## BaSrSnO₄ (space group Cmcm)
DFT-HSE06 results
remark: without LO-TO splitting
highest-frequency Γ mode without LO–TO splitting: 763 1/cm

## GaCl (space group Cmcm), -0.8% [001] uniaxial strain
PET-OMat-S+D3(BJ) (machine-learned potential) results
remark: doubtful: it relaxed to a cell whose proportions differ from the given one's by over 8%; without LO-TO splitting
highest-frequency Γ mode without LO–TO splitting: 322 1/cm

## MgO
DFT-PBEsol results
remark: without LO-TO splitting
highest-frequency Γ mode without LO–TO splitting: 393 1/cm
experimental value: highest zone-centre phonon = 401 cm⁻¹ (rocksalt, powder, IR absorption)

## SrCaPd₂O₆ (space group Amm2)
SevenNet-l3i5+D3(BJ) (machine-learned potential) results
remark: without LO-TO splitting
highest-frequency Γ mode without LO–TO splitting: 572 1/cm

## KCa₂TaO₅ (space group Immm)
MACE-MPA-0 (machine-learned potential) results
remark: without LO-TO splitting
highest-frequency Γ mode without LO–TO splitting: 703 1/cm

## In₃VO₄ (space group Imm2)
PET-OMat-S (machine-learned potential) results
remark: without LO-TO splitting
highest-frequency Γ mode without LO–TO splitting: 778 1/cm

## TiAl₇ (space group Fm3̄m)
PET-OMat-S (machine-learned potential) results
remark: without LO-TO splitting
highest-frequency Γ mode without LO–TO splitting: 324 1/cm

## Ti₆Ga₂C (space group Fm3̄m)
MACE-MPA-0 (machine-learned potential) results
remark: without LO-TO splitting
highest-frequency Γ mode without LO–TO splitting: 518 1/cm

## HgSiF6 (space group R-3), on the lattice of HgGeF6
PBE0 results
remark: without LO-TO splitting
highest-frequency Γ mode without LO–TO splitting: 685 1/cm

## SnPbGe₃Si₃ (space group Pm), (001)-plane biaxial strain: +2%
DFT-r2SCAN results
remark: without LO-TO splitting
highest-frequency Γ mode without LO–TO splitting: 378 1/cm

## CdHg₆S₇ (space group R3m)
Stillinger-Weber (force field) results
remark: without LO-TO splitting
highest-frequency Γ mode without LO–TO splitting: 367 1/cm

## Si₂Ge₃C (space group Imm2)
GFN1-xTB (tight binding) results
remark: without LO-TO splitting
highest-frequency Γ mode without LO–TO splitting: 497 1/cm

## Sr₄GeSeI₂ (space group P2/m), at the lattice parameters of Sr₄GeTeI₂
DFT-r2SCAN results
remark: without LO-TO splitting
highest-frequency Γ mode without LO–TO splitting: 164 1/cm

## L12 FePd3 (space group Pm-3m), +4.5% biaxial strain in the (110) plane
SevenNet-l3i5 (machine-learned potential) results
remark: without LO-TO splitting
highest-frequency Γ mode without LO–TO splitting: 242 1/cm

## KYS₂ (space group R3̄m), +2% (112̄0) biaxial strain, out-of-plane dimension fixed
DFT-PBEsol results
remark: without LO-TO splitting
highest-frequency Γ mode without LO–TO splitting: 260 1/cm

## SrCa₃Rh (space group Pm3̄m)
DFT-PBEsol results
remark: without LO-TO splitting
highest-frequency Γ mode without LO–TO splitting: 193 1/cm

## TiIr₄Al₃ (space group I4/mmm)
PET-OMat-S (machine-learned potential) results
remark: without LO-TO splitting
highest-frequency Γ mode without LO–TO splitting: 411 1/cm

## CuO (space group P4₂/mmc), -0.8% [100] uniaxial strain
DFT (LDA) results
remark: without LO-TO splitting
highest-frequency Γ mode without LO–TO splitting: 556 1/cm
experimental value: unstrained CuO (monoclinic (tenorite), C2/c): highest zone-centre phonon = 625 cm⁻¹ (powder, 300 K, Raman spectroscopy)

## InAl₄P₅ (space group R3m), external pressure of 3 GPa
DFT-PBEsol results
remark: without LO-TO splitting
highest-frequency Γ mode without LO–TO splitting: 482 1/cm

## ZnBiS₂Cl (space group C2/m)
DFT-PBEsol results
remark: without LO-TO splitting
highest-frequency Γ mode without LO–TO splitting: 335 1/cm

## BaSrHf2O6 (space group Imm2)
DFT-PBEsol results
remark: without LO-TO splitting
highest-frequency Γ mode without LO–TO splitting: 804 1/cm

## Ag₂InGaTe₄ (space group I4̄), external pressure of 4 GPa
PET-OMat-S (machine-learned potential) results
remark: without LO-TO splitting
highest-frequency Γ mode without LO–TO splitting: 209 1/cm

## K₅AuO₂Te (space group P4/mmm)
DFT-r2SCAN results
remark: without LO-TO splitting
highest-frequency Γ mode without LO–TO splitting: 594 1/cm

## PdCuNiSn₂ (space group P3m1)
DFT-r2SCAN results
remark: without LO-TO splitting
highest-frequency Γ mode without LO–TO splitting: 222 1/cm

## NaLiAu₂F₈ (space group C2/m), (001)-plane biaxial strain: +2.4%
PBE0 results
remark: without LO-TO splitting
highest-frequency Γ mode without LO–TO splitting: 613 1/cm

## ScInS₂ (space group P6₃/mmc)
N12 results
remark: without LO-TO splitting
highest-frequency Γ mode without LO–TO splitting: 363 1/cm

## MnAlF₅ (space group Immm), (100)-plane biaxial strain: +2.4%
WC results
remark: without LO-TO splitting
highest-frequency Γ mode without LO–TO splitting: 739 1/cm

## SrFeCoP2 (space group I-4m2)
MACE-MPA-0 (machine-learned potential) results
remark: without LO-TO splitting
highest-frequency Γ mode without LO–TO splitting: 351 1/cm

## BaNbP₂O₈ (space group C2/m), +2.25% [100] uniaxial strain
DFT-PBEsol results
remark: without LO-TO splitting
highest-frequency Γ mode without LO–TO splitting: 1158 1/cm

## Y₂Ti₂GeSi (space group P4mm)
DFT-PBEsol results
remark: without LO-TO splitting
highest-frequency Γ mode without LO–TO splitting: 294 1/cm

## Zr₃C₂N (space group P3̄m1)
DFT-PBEsol results
remark: without LO-TO splitting
highest-frequency Γ mode without LO–TO splitting: 628 1/cm

## Hf₃BN₂ (space group Immm), (001)-plane biaxial strain: -2.25%
CHGNet 0.3.0 (machine-learned potential) results
remark: without LO-TO splitting
highest-frequency Γ mode without LO–TO splitting: 571 1/cm